Computed values

CsPuP2S7 (P21/c) | r2SCAN+rVV10 | volume 26.0 Å³ per atom [expt.: volume = 26.00 Å³/atom (diffraction)]